Calculated properties

At the r²SCAN+rVV10 level, a neutral vacant S site (next to 3 Ta) in TaHfS₂Te₂ (P3m1) (24-atom supercell, referenced to the pure elements) shows an E_form of 3.1 eV.
According to GGA-PBEsol, a neutral Pt-on-As antisite (site 3 of 3) in La2MnPt3As4 (P-4m2) (30-atom cell) (remark: not the ground state) has a DOS near EF (about ±0.4 eV) of 0.502 states/eV per atom, a spin polarization near EF of -14.71 %, a net spin magnetic moment per cell of 10.68 μB and a maximum local spin moment of 3.399 μB.
At the HSE12s level, the (11-20) surface of PbHfO3 (R-3) (8.5 Å film) shows a theoretical minimum vertical band gap of 4.552 eV. In experiments on bulk PbHfO3 (perovskite, Pbam), the band gap is 3.4 eV (optical measurement).
At the BLYP level, a (100) film of Au₂Zr (roughly 7 Å in thickness, outermost Au sites occupied by Cu) shows a net spin moment of 0.0 μB per atom.
At the SG4 level, Mg substituting for Sr in BaSrRhGe (R3m) (1 in 7) shows an energy of substitution of 0.7 eV.
At the LDA+U level, the (100) face of CuUPO (P4/nmm) (film thickness 5.6 Å) shows an E_vac − EF of 4.2 eV.
According to GGA-PBEsol, the (110) face of Pt₂Mo (Immm) (film thickness 11.3 Å) has a γ_surf of 2.4 J m-2.
At the HSE level, Sn4PbHgSe6 (C2/m) (remark: doubtful: it includes the strain energy of another functional's geometry) shows an enthalpy of formation of -0.4 eV per atom.
At the HSEsol level, the (100) face of Nb₂BaO₆ (Pbam) (film thickness 6.1 Å) shows an IP of 6.7 eV.
At the GGA-PBEsol level, the (112̄0) face of Al₂Ta₃ZrC₂ (P3m1) (film thickness 4.7 Å) shows a γ_surf of 2.8 J m-2.
According to HSE, a (101) film of AgPt₄ (approximately 10 Å thick, {531} in cubic notation, with nickel replacing the outermost platinum) has a theoretical bandgap of 0.0 eV.
According to r²SCAN, Sb substituting for Al (site 1 of 2) in D022 TiAl3 (I4/mmm) (1 in 27) has an energy of substitution of 0.7 eV.
According to HSE06+D3(BJ), Ta₄PtSnS₁₂ (P1̄) has a theoretical bandgap of 0.0 eV.
At the HSE06+D3(BJ) level, a neutral Hf vacancy (site 2 of 3) in Hf3ZrS6Se2 (P3m1) (48-atom cell, from the pure elements) (remark: doubtful: it includes the strain energy of another functional's geometry) shows an E_form of 8.0 eV.
According to HSE, the (100) face of PtCo₂W (I4̄m2) (film thickness 5.5 Å) has an E_vac − EF of 4.6 eV.
At the GGA-PBEsol level, the (112̄0) face of Ti₂CAs (R3̄m) (film thickness 7.9 Å) shows a γ_surf of 2.1 J m-2.
At the HSE level, the (010) face of In₃NAsSb (Cm) (film thickness 4.1 Å) shows a theoretical bandgap of 2.2 eV.
At the GGA-PBEsol level, a Cr atom occupying a Sb lattice site in SnSb₂Te₄ (R3̄m) (1 out of 8) shows a net spin magnetic moment per cell of 3 μB and a maximum local spin moment of 3.603 μB.
At the CAM-B3LYP level, an Ag atom occupying a Ge lattice site in MnK₂GeF₆ (R3̄) (1 out of 4) (remark: doubtful: the run may have ended in a false, metastable or unconverged electronic or spin state) shows a theoretical largest Eg near the Fermi energy of 4.935 eV.
According to PBEsol+DMFT, the (001) face of Ni₂Fe (Cmcm) (film thickness 3.5 Å) has a long-time d-shell moment in the paramagnet (maximum over sites) of 2.773 μB and a largest equal-time local magnetic moment of any d shell of 2.897 μB.
At the PET-MAD-S 1.6 (machine-learned potential) level, a Sr atom occupying a Ba lattice site (site 2 of 2) in Bi₂Ba₂O₇ (Imma) (1 out of 8) shows an energy of substitution of -0.1 eV.
According to rVV10, a sheet of TaHf₂Se₃Te₃ (Cm) (2-layer) has a DOS near EF (about ±0.2 eV) of 0.418 states/eV per atom.
At the r²SCAN level, the (110) face of YMg₂Sr (P4/mmm) (film thickness 5.6 Å) shows a DOS near EF (about ±0.2 eV) of 0.925 states/eV per atom.
According to r²SCAN, Y3Ag2Al7 (R-3m) has an a-axis length of 5.536 Å and a unit cell dimension c of 26.24 Å. When it is measured, a = 5.543, c = 26.256 Å (polycrystal, powder XRD).